{"formula": "Si6C5Ge", "sg": "No. 8", "case": "-4.5% biaxial strain in the (010) plane", "xc": "PBEsol", "a-axis lattice constant [Å]": 16.20, "b-axis lattice constant [Å]": 3.249, "unit cell dimension c [Å]": 5.051, "ρ_calc [g/cm3]": 3.763, "⟨dNN⟩ [Å]": 1.885, "shortest Si–neighbor distance in the first coordination shell [Å]": 1.816}
{"formula": "VTaSe4", "sg": "No. 187", "case": "+1.6% biaxial strain in the (0001) plane", "xc": "r²SCAN", "net spin moment [Bohr magnetons per atom]": 0.16}
{"formula": "TiMo2Co2Si3", "sg": "No. 63", "case": "at 4 GPa", "xc": "PBEsol", "average DOS within approximately ±0.4 eV of the Fermi level [states/eV per atom]": 0.476}
{"formula": "TlCuTiN2", "sg": "No. 115", "xc": "PET-MAD-S 1.6 (machine-learned potential)", "shear modulus (VRH average) [GPa]": 32.02, "aggregate Young's modulus Y (VRH) [GPa]": 84.20, "elastic modulus C11 [GPa]": 163.0, "elastic modulus C12 [GPa]": 93.70, "elastic modulus C13 [GPa]": 36.71, "elastic modulus C33 [GPa]": 85.69}
{"formula": "iron selenide", "sg": "No. 225", "case": "at 3 GPa", "xc": "r²SCAN", "net spin moment [Bohr magnetons per atom]": 1.93}
{"formula": "Al2TeSe", "sg": "R3m", "xc": "PBE+D3(BJ)+SOC", "atomic volume [A^3/atom]": 27.4}
{"formula": "Hf3Si3N8", "sg": "R3", "case": "+2.25% uniaxial strain along [0001], other dimensions held", "xc": "PBE", "longitudinal stress in uniaxial tension (+) or compression (−) [GPa]": 8.311}
{"formula": "Hf2NbTi5Si8", "sg": "No. 25", "case": "-1.2% biaxial strain in the (010) plane", "xc": "MACE-MPA-0 (machine-learned potential)", "E_strained − E_unstrained [meV per atom]": 1.439, "avg. in-plane stress (+ = tension) [GPa]": -1.232}
{"formula": "Ti3Ta2Al11", "sg": "No. 99", "case": "+3.6% uniaxial strain along [100], other dimensions held", "xc": "PET-OMAD-S (machine-learned potential)", "E_strained − E_unstrained [meV per atom]": 10.97, "longitudinal stress in uniaxial tension (+) or compression (−) [GPa]": 6.011}
{"formula": "diamond (carbon)", "case": "+3% uniaxial strain along [001]", "xc": "PBEsol", "static dielectric constant": 5.8, "lab value": "unstrained C (Fd-3m): static permittivity 5.7 (roughly)"}
{"formula": "In2TeSe", "case": "nanosheet", "xc": "PBE", "remark": "doubtful", "EA [eV]": 4.27}
{"formula": "MnFePd3Ni3", "sg": "No. 38", "xc": "PBEsol", "longest Ni bond length in the first coordination shell [Å]": 2.663}
{"formula": "rock-salt tin selenide", "sg": "No. 225", "xc": "PBEsol", "speed of sound (longitudinal, polycrystalline) [km/s]": 3.988, "vt (polycrystal) [km/s]": 2.279, "Debye temperature (elastic) [K]": 253.7, "lab value": "SnSe (Pnma): transverse speed of sound 1250 m/s, or 1.25 km/s (ultrasonic pulse echo); SnSe (orthorhombic, Pnma): Debye temperature 210 K (80 K); SnSe (α, Pnma): longitudinal speed of sound 2717 m/s"}
{"formula": "CuAlCr4S8", "sg": "No. 216", "case": "-2% biaxial strain in the (111) plane", "xc": "PBEsol", "net spin moment [Bohr magnetons per atom]": 0.85}
{"formula": "Na4AsBr", "sg": "No. 139", "case": "-3% biaxial strain in the (001) plane", "xc": "vdW-DF-C09", "E_strained − E_unstrained [meV per atom]": 7.074, "avg. in-plane stress (+ = tension) [GPa]": -1.391}
{"formula": "titanium nitride", "case": "-1.5% uniaxial strain along [001]", "xc": "PET-OMAD-S (machine-learned potential)", "atomic volume [A^3/atom]": 9.2, "lab value": "unstrained TiN (Fm-3m): volume 9.49 Å³/atom (diffraction)"}